Task: estimate the HSE result for a two-dimensional (2D) nanosheet of HfSnS2Se2 in Pm (1 layer).
Answer: theoretical smallest direct gap 1.085 eV

Q: What does r²SCAN give for In3PAsSb in Imm2?
A: The theoretical smallest direct gap is 0.351 eV.

Task: estimate the HSE06@PBE result for a two-dimensional (2D) nanosheet of WSSe in Cm (2 layers).
Answer: theoretical smallest direct gap 2.196 eV
In the lab, WSSe (alloy, P63/mmc) shows an optical gap of 1.77 eV (1 layer, micro-photoluminescence peak).

Task: estimate the revPBE+D3 result for a two-dimensional (2D) nanosheet of ordered Sb2Se2.5S0.5 in Pmn2_1 (2 layers).
Answer: theoretical smallest direct gap 0.969 eV

Q: What does PBE+U give for titania-II in Pbcn?
A: The theoretical smallest direct gap is 2.731 eV.
Measurements on TiO2 (anatase, I41/amd) find a smallest direct gap of 3.5 eV.

Task: estimate the PBEsol+D3(BJ) result for a two-dimensional (2D) nanosheet of ordered InSe0.5S0.5 in R3m (1 layer).
Answer: theoretical smallest direct gap 1.740 eV

Q: What does LDA give for a two-dimensional (2D) nanosheet of α-lead monoxide (3 layers)?
A: The theoretical smallest direct gap is 1.947 eV.
Experiment gives bulk PbO (P4/nmm) a smallest direct gap of 2.84 eV (300 K, optical absorption).

Q: What does HSE06@PBE give for Sb2SeTe2 in R3m?
A: The theoretical smallest direct gap is 0.242 eV.
As measured, Sb2SeTe2 (alloy, R-3m) has a band gap of 0.24 eV (300 K, infrared transmission).